Computed values

## β-cristobalite silica(110) surface (space group I-42d), 10.6 Å thin film
PBEsol results
electron affinity χ: 4.41 eV
measured: SiO2 (phase not stated): electron affinity 0.9 eV

## HZO, (001) surface slab, film thickness ca. 8 Å, Miller indices {101} referred to the underlying tetragonal lattice
RPBE results
electron affinity χ: 2.73 eV

## titanium monosulfide(11-20) surface (space group P-6m2), 6.5 Å thin film
PBE results
electron affinity χ: 3.80 eV

## HfSiO4 (space group Cmmm), (010) surface, 6.6 Å film
PBE results
electron affinity χ: 5.06 eV

## MgZn3O4 (magnesium zinc oxide) (space group Cm), (010) facet, 4.9 Å thin film
vdW-DF-cx results
electron affinity χ: 3.72 eV

## Al5P4As(100) surface (space group I-4), 4.4 Å thin film
PBEsol results
electron affinity χ: 5.02 eV

## lead chloride(110) surface (space group Fm-3m), 12.2 Å thin film
r²SCAN results
electron affinity χ: 3.09 eV

## TlCsClBr(110) surface (space group P4mm), 6.9 Å thin film
HSE06@PBE results
electron affinity χ: 1.38 eV

## MoW2S3Se3 (space group Cm), 2D sheet, 2-layer slab
r2SCAN+rVV10 results
remark: doubtful
electron affinity χ: 4.23 eV

## MgZnO2 (magnesium zinc oxide) (space group R3m), (11-20) facet, 6.5 Å thin film
PBE results
electron affinity χ: 3.56 eV

## GaAlO3 (gallium aluminum oxide) (space group R3c), (11-20) facet, 7.3 Å thin film
PBEsol results
electron affinity χ: 4.82 eV

## aluminum sulfide(10-11) surface (space group R-3c), 7.5 Å thin film
r2SCAN+D4 results
electron affinity χ: 4.04 eV

## GeSiO4(001) surface (space group P2_1), 21.4 Å thin film
HSE06@PBE results
electron affinity χ: 5.05 eV

## scheelite lanthanum niobate(001) surface, 5.9 Å thin film
rev-vdW-DF2 results
electron affinity χ: 2.75 eV

## orthorhombic GeS (space group Pnma), sheet, 3 layers
rev-vdW-DF2 results
electron affinity χ: 3.77 eV
measured: GeS (Pnma): electron affinity 4.11 eV (photoemission ionisation energy minus band gap)

## titanium dioxide(B) (space group C2/m), (001) facet, 12.5 Å thin film
PBEsol results
electron affinity χ: 4.38 eV
measured: TiO2 (phase not stated): electron affinity 4.1 eV

## 6H-lead iodide (space group P3m1), 2D sheet, 1-layer slab
HSE06@PBE results
electron affinity χ: 3.53 eV

## ScGaN2 (scandium gallium nitride) (space group P3m1), (11-20) facet, 8.4 Å thin film
PBEsol results
electron affinity χ: 2.54 eV

## Ga13C2 (gallium carbide), (0001) surface slab, ~12 Å thick, outermost Ga replaced by Al
PBEsol results
electron affinity χ: 3.42 eV

## gray As (space group R-3m), sheet, 1 layer
LDA results
electron affinity χ: 4.05 eV

## Ge2Sc2Se2Te3(010) surface (space group Cm), 8.5 Å thin film
PBE results
electron affinity χ: 3.75 eV

## alpha-SnO (space group P4/nmm), sheet, 2 layers
PBE+D3(BJ) results
electron affinity χ: 3.48 eV
measured: SnO (P4/nmm): electron affinity 3.8 eV (printed film about 4 nm thick, UPS)

## InAlN2 (indium aluminum nitride) (space group P3m1), (11-20) facet, 8.3 Å thin film
PBEsol results
electron affinity χ: 4.33 eV

## Al4P3N, 2D sheet
revTPSS results
electron affinity χ: 3.80 eV

## α-quartz GeO2 (space group P3121), (0001) surface, 9.5 Å film
revTPSS results
electron affinity χ: 4.46 eV

## As4P3Br3, 2D sheet
MS2 results
remark: doubtful
electron affinity χ: 4.45 eV

## InGa2As3 (space group Cmc21), (010) surface, 7.1 Å film
PBE results
electron affinity χ: 3.87 eV

## ZnCdSSe(11-20) surface (space group P3m1), 8.0 Å thin film
LDA results
electron affinity χ: 4.00 eV

## Al3As2Sb (space group Imm2), (010) surface, 12.4 Å film
HSEsol results
electron affinity χ: 4.22 eV

## ZrS2 (space group Pca21), (100) surface, 6.4 Å film
PBEsol results
electron affinity χ: 3.13 eV

## GeSi3O8(100) surface (space group Cmmm), 9.1 Å thin film
PBE results
electron affinity χ: 4.87 eV

## Bi2SSeTe (space group R3m), sheet, 1 layer
optB88-vdW results
remark: doubtful
electron affinity χ: 4.53 eV